DFT results

| compound | symmetry | system | method | remark | result | experimental value |
|---|---|---|---|---|---|---|
| Cd₆SSeTe₄ | P3, trigonal | uniaxial strain ∥ [11̄00]: +2.4%, transverse dimensions constant | PBE0@PBE | - | calculated E_gap 1.7 eV | - |
| Na4CrPtF12 | R-3m | - | DFT-r2SCAN | doubtful | average DOS within approximately ±0.4 eV of the Fermi level 0.246 states/eV per atom; spin polarisation of the electronic states near the Fermi level 82.72 % | - |
| InGaAlN3 | P3m1 | at 1.5 GPa | DFT-PBEsol | - | calculated E_gap 0.8 eV | - |
| ordered InGa₀.₅Al₀.₅S₃ | R3, rhombohedral | - | DFT-PBEsol | - | CBM effective mass 0.10 m₀ | - |
| AlBNSb | P6̄m2, hexagonal | - | r²SCAN0 | doubtful: the k-mesh, or the interpolation on it, may be too coarse | calculated E_gap 0.9 eV | - |
| Ag₃In₃Ni₄ | P2/m, monoclinic | (100) in-plane biaxial strain of +0.75% | MACE-MPA-0 (machine-learned potential) | - | energy difference ΔE with respect to the unstrained lattice 1.011 meV/atom; mean biaxial stress (tension positive) 1.227 GPa | - |
| Cu₂GaZn | P4/mmm, tetragonal | at the lattice parameters of NiCu₂Zn | DFT-PBE | - | average DOS within approximately ±0.2 eV of the Fermi level 0.247 states/eV per atom; average vF 11.39 10⁵ m/s | - |
| Co₂PdRuSi₈ | R3m, rhombohedral | - | DFT-PBE | - | E_f -0.4 eV per atom | - |
| ordered BiBr₀.₅I₀.₅Cl₂ | - | ultrathin sheet, biaxial strain ε∥ = +1% | HSE06@PBE | doubtful | CBM depth below vacuum 4.0 eV | - |
| N₅Nb₂TaV₂ | R3m, rhombohedral | at a pressure of 4 GPa | DFT-PBE | - | cell parameter a 3.030 angstrom; unit-cell parameter c 37.21 angstrom; crystallographic density Dx 9.067 g/cc; mean nearest-neighbour (NN) spacing 2.129 angstrom; smallest first-neighbour distance of tantalum 2.165 angstrom; distance from tantalum to the furthest atom in its first coordination sphere 2.166 angstrom | - |
| Hf₃S₄Se₂ | - | ultrathin sheet, biaxial strain ε∥ = +0.75% | HSE06@PBE | - | calculated E_gap 1.9 eV | - |
| CaSc2ZrO6 | R32 | - | MACE-MPA-0 (machine-learned potential) | - | mean atomic volume 13 A^3/atom | - |
| α-cristobalite O₂Si | P4₁2₁2, tetragonal | -1% uniaxial deformation along [001] | non-SCC DFTB (tight binding) | - | energy difference ΔE with respect to the unstrained lattice 0.152 meV/atom; uniaxial stress (+ tensile, − compressive) -0.363 GPa | - |
| Cs₂O | R3̄m, rhombohedral | under +3% shear between [0001] and [11̄00] | PBE0@PBE | - | calculated minimum vertical band gap 3.040 eV | unstrained Cs2O (R-3m): smallest direct gap = 2.2 eV (powder, 4.2 K, optical absorption) |
| AlAuCl₄ | C2/m, monoclinic | - | DFT (LDA) | - | CBM effective mass 0.49 m₀ | - |
| CuMgZn | Imma, orthorhombic | uniaxial strain ∥ [100]: +3%, transverse dimensions constant | DFT-PBEsol | - | average DOS within approximately ±0.2 eV of the Fermi level 0.252 states/eV per atom; uniaxial stress (+ tensile, − compressive) 4.928 GPa | - |
| ordered Sn₀.₂₅Ge₀.₂₅Si₀.₅O₂ | Pm, monoclinic | - | DFT-PBEsol | - | cell parameter a 4.361 angstrom; b-axis length 2.867 angstrom; unit-cell parameter c 8.891 angstrom; crystallographic density Dx 5.609 g/cc; mean nearest-neighbour (NN) spacing 1.834 angstrom; cell angle beta (conventional cell) 90.09 ° | - |
| Sr3Ru2O7 | I4/mmm | -1.5% biaxial strain in the (100) plane | DFT-PBE | - | mean atomic volume 13 A^3/atom | unstrained Sr3Ru2O7 (I4/mmm): volume = 12.96 Å³/atom (diffraction) |
| Li₂O₂Pd | Immm, orthorhombic | (100) in-plane biaxial strain of +2% | DFT-PBE | - | energy difference ΔE with respect to the unstrained lattice 3.729 meV/atom; mean biaxial stress (tension positive) 3.066 GPa | - |
| half-Heusler AuScSn | F4̄3m, cubic | +3% uniaxial deformation along [001] | DFT-PBE | - | crystallographic density Dx 8.589 g/cc; mean nearest-neighbour (NN) spacing 2.830 angstrom; smallest first-neighbour distance of tin 2.830 angstrom; distance from tin to the furthest atom in its first coordination sphere 2.830 angstrom; avg. transverse strain εT -0.988 % | - |
| MgHgCd3S5 | R3m | - | DFT-PBEsol | - | hole effective mass (harmonic mean over directions) 0.273 m₀ | - |
| WMoS2Se2 | Pm | +1% biaxial strain in the (001) plane | PBE+D3(BJ) | - | cell parameter a 5.617 angstrom; b-axis length 3.246 angstrom; unit-cell parameter c 12.44 angstrom; crystallographic density Dx 7.348 g/cc; mean nearest-neighbour (NN) spacing 2.452 angstrom; smallest first-neighbour distance of sulfur 2.409 angstrom | - |
| ErP | Fm3̄m, cubic | - | DFT-PBEsol | not the ground state | crystallographic density Dx 7.690 g/cc; mean nearest-neighbour (NN) spacing 2.776 angstrom; cell parameter a 5.553 angstrom; average distance from the P site to its 6 nearest neighbors 2.776 angstrom | density = 7.472 g/cm³ (X-ray), a = 5.595 Å |
| Mn2CoNi | Pmmm | -2% biaxial strain in the (001) plane | DFT-PBEsol | - | distance from manganese to the furthest atom in its first coordination sphere 2.527 angstrom; strain along the (001) plane normal 1.279 % | - |